compound, space group, experimental value, functional, formation enthalpy [eV atom⁻¹]
orthorhombic perovskite samarium ferrite, -, "formation enthalpy = -1355 kJ/mol (298.15 K, solid-state electrochemical cells and DSC)", vdW-DF3-opt2, -2.60
Cu2CoSnS4, I-42m, -, RPBE, -0.28
B4C (tetraboron carbide), No. 8, B4C (R-3m): formation enthalpy = -17.1 kcal/mol (298 K), vdW-DF-cx, -0.12
CsCl-type ScRu, -, "formation enthalpy = -89 kJ/mol (give or take 0.023, by direct synthesis calorimetry)", AM05, -0.46
Rb3Ti3O(PO4)3(P2O7), No. 29, -, HSE06, -2.66
BaGa2Si2O8, No. 15, -, HSEsol, -2.74
CsNbB2O6, No. 31, -, SCAN, -2.74
alpha-potassium lutetium double tungstate, -, -, r2SCAN+rVV10, -2.81
Ti3GeC2, P63/mmc, -, MS2, -0.92
Mn3Al2Si3O12 garnet, -, "formation enthalpy = -5693.6 kJ/mol (spessartine, 298 K)", rev-vdW-DF2, -2.56
monoclinic dicopper tin trisulfide, -, formation enthalpy = -264 kJ/mol (from its formation enthalpy from sulphides), revPBE+D3, -0.29
rock-salt rubidium hydride, No. 225, "formation enthalpy = -0.271 eV/atom (powder, tabulated standard enthalpy of formation)", LAK, -0.30